Task: estimate the DFT (PBEsol) result for titanium molybdenum silicide (TiMoSi$_2$) (Pmn2$_1$) (+1.5% shear strain between [001] and [100]).
Answer: density of states within about 0.2 eV of the Fermi energy 0.492 states/eV per atom, E$_{strain}$ 0.902 meV atom⁻¹ and shear stress τ 1.367 GPa

Task: estimate the WC result for intermetallic YGa$_6$ (Pm$\bar{3}$m).
Answer: density of states within about 0.2 eV of the Fermi energy 0.635 states/eV per atom

Task: estimate the DFT (PBEsol) result for intermetallic W$_2$CoAl$_5$ (P4/mmm) (+1.5% uniaxial strain along [100]).
Answer: average volume per atom 14.3 Å³ per atom

Q: What does DFT (PBEsol) give for cubic perovskite RbCdF$_3$ (+1.5% shear strain between [001] and [110]) (remark: doubtful)?
A: The m$_h$* (harmonic average over directions) is 1.017 m_e.

Q: What does PET-OMat-S+D3(BJ) (machine-learned potential) give for Mg$_2$HfGeO$_6$ (R3) (+0.75% biaxial strain in the (0001) plane)?
A: The E$_{strain}$ is 1.561 meV atom⁻¹ and the ⟨σ$_∥$⟩ (tension positive) is 3.072 GPa.

Q: What does MACE-MPA-0 (machine-learned potential) give for CdSTe$_4$ (Pmn2$_1$) (remark: without LO-TO splitting)?
A: The maximum zone-center phonon frequency (no LO-TO splitting) is 271 cm⁻¹.

Q: What does r2SCAN meta-GGA give for ScLuBiAlO$_6$ (R3)?
A: The electron band mass is 1.13 m_e.

Q: What does Tersoff (force field) give for Ge5Si11 (Pm) (-0.5% biaxial strain in the (001) plane)?
A: The average volume per atom is 20.6 Å³ per atom.

Task: estimate the DFT-LDA result for tin vanadium sulfide (SnVS$_4$) (P$\bar{6}$m2).
Answer: calculated bandgap energy 0.00 eV

Q: What does DFT (PBE) give for intermetallic InAlBi$_2$ (R3m) (+1.6% biaxial strain in the (0001) plane) (remark: doubtful)?
A: The density of states within about 0.2 eV of the Fermi energy is 0.051 states/eV per atom.

Q: What does DFT (PBE) give for hafnium oxide (HfO$_2$) (P4$_2$/nmc) (-1.5% uniaxial strain along [100]) (remark: without LO-TO splitting)?
A: The maximum zone-center phonon frequency (no LO-TO splitting) is 657 cm⁻¹.
As measured, unstrained HfO2 (P21/c) has a highest zone-centre phonon of 773 cm⁻¹ (Raman scattering).

Q: What does DFT-LDA give for a sheet of TiSnSe4 (remark: doubtful)?
A: The density of states within about 0.2 eV of the Fermi energy is 0.223 states/eV per atom.

Q: What does rigid-ion Morse (force field) give for strontium tin oxide (SrSnO$_3$) (Imma) (-3% biaxial strain in the (001) plane)?
A: The E$_{strain}$ is 23.11 meV atom⁻¹ and the ⟨σ$_∥$⟩ (tension positive) is -9.630 GPa.

Q: What does DFT (PBE) give for cadmium copper oxide (CdCuO$_2$) (P$\bar{4}$m2)?
A: The B$_0$ is 122 GPa.

Q: What does PET-OMAD-S (machine-learned potential) give for Ge$_3$S$_2$Se (P$\bar{3}$m1)?
A: The E$_{form}$ is -0.26 eV/atom.

Q: What does DFT (PBEsol) give for magnesium zinc oxide (MgZn$_4$O$_5$) (I$\bar{4}$) (-1% biaxial strain in the (001) plane)?
A: The electron band mass is 0.19 m_e.

Task: estimate the DFT (PBEsol) result for zirconium niobium carbide (ZrNb$_3$C$_4$) (R$\bar{3}$m) (+1% biaxial strain in the (0001) plane).
Answer: a 3.211 Å, cell length c 30.99 Å, theoretical density 7.527 g/cc, average nearest-neighbor distance 2.250 Å, minimum first-shell distance around Nb 2.241 Å and maximum first-shell Nb–neighbour separation r$_{max}$ 2.245 Å

Q: What does PW91 give for Fe4N (Pm-3m) (spins ferromagnetic) (remark: doubtful)?
A: The average volume per atom is 10.9 Å³ per atom.
Measurements on Fe4N (P-43m) find a volume of 10.89 Å³/atom (diffraction).

Task: estimate the DFT (PBEsol) result for Cd$_3$Hg$_3$SSe$_5$ (P3m1) (remark: doubtful: it includes the strain energy of another functional's geometry).
Answer: E$_{form}$ -0.36 eV/atom

Task: estimate the PW91 result for hafnium tantalum silicide (HfTa$_3$Si$_4$) (Pmma).
Answer: density of states within about 0.4 eV of the Fermi energy 0.391 states/eV per atom

Q: What does DFT (PBEsol) give for galena (PbS) (Fm-3m)?
A: The average volume per atom is 25.6 Å³ per atom.
When it is measured, the volume is 26.06 Å³/atom (250 K, diffraction).

Task: estimate the DFT (PBE) result for D019 Ti$_3$Ga (+1.5% biaxial strain in the (0001) plane).
Answer: wavenumber of the lowest-lying optical phonon at the Brillouin zone centre (negative if imaginary) 127.3 cm⁻¹

Task: estimate the WC result for cesium gold bismuth bromide (Cs$_2$AuBiBr$_6$) (P4/mmm) (at 4 GPa).
Answer: average volume per atom 32.4 Å³ per atom

Task: estimate the AM05 result for niobium arsenide (NbAs) (I4$_1$md) (on the lattice of NbP).
Answer: elastic constant C$_{44}$ 98.37 GPa, Poisson's ratio (Voigt–Reuss–Hill average) 0.319, isotropic aggregate V$_P$ 6.897 km s⁻¹, polycrystalline transverse sound velocity 3.558 km s⁻¹ and elastic-constant Debye temperature T$_D$ 475.4 K
In experiments on unstrained NbAs (Weyl semimetal phase, I41md), the Debye temperature is 450 K (single crystal, calorimetric, thermal relaxation calorimetry).